DFT results

According to RPBE, Al6AsP5 [P31m] has a mean atomic volume of 21.7 Å^3/atom.
At the AM05 level, TiTaC2 [P2/m] shows an average DOS within approximately ±0.4 eV of the Fermi level of 0.293 states/eV per atom.
According to rSCAN, zinc-blende GaSb [F-43m] (remark: doubtful: it includes the strain energy of another functional's geometry) has an E_form of -0.23 eV/atom. Experiment gives it a formation enthalpy of -41.9 kJ/mol.
At the SevenNet-l3i5 (machine-learned potential) level, the neutral N self-interstitial in Zr2Hf3N5 [C2/m] (30-atom supercell, referenced to the pure elements) shows a formation energy of 2.27 eV.
At the HSE06 level, VWNb2O8 [Cmm2] (remark: not the ground state) shows a calculated band gap of 0.00 eV.
At the PBEsol level, substitutional Hf on the Nb site in NbTaZr2N4 [Pmm2] (1 out of 4) shows an average DOS within approximately ±0.4 eV of the Fermi level of 0.339 states/eV per atom.
At the revTPSS level, SnPbSe2(11-20) [R-3m] (6.4 Å thick film) (remark: doubtful: it includes the strain energy of another functional's geometry) shows a surface energy γ of 0.51 J/m^2.
At the LDA level, the (11-20) surface of SrBi2O6 [P-31m] (5.6 Å film) (remark: doubtful: it includes the strain energy of another functional's geometry) shows a surface energy γ of 1.08 J/m^2.
At the LDA level, CrCuS2 [R3m] shows a largest local magnetic moment (spin contribution) of 3.101 μ_B. As measured, CrCuS2 (R3m) has an ordered moment of 2.37 μB (for Cr, by neutron diffraction).
At the PBE0@PBE level, substitutional Se on the I site in KIF4 [Fmmm] (1 out of 4) (remark: doubtful) shows a calculated largest gap near EF of 3.313 eV.
At the PBE level, Si3C5 [P-43m] shows a ρ_calc of 3.230 g/cm3, an average nearest-neighbor distance ⟨dNN⟩ of 1.746 Å, a cell parameter a of 4.202 Å, an average bond length from C to its 4 closest atoms of 1.792 Å and an average bond length from Si to its 4 closest atoms of 1.876 Å.
According to PBEsol, substitutional Zr on the Ta site in M'-type TaYO4 (1 out of 4) has a total magnetization of the cell of 0.951 μ_B and a largest local magnetic moment (spin contribution) of 0.166 μ_B.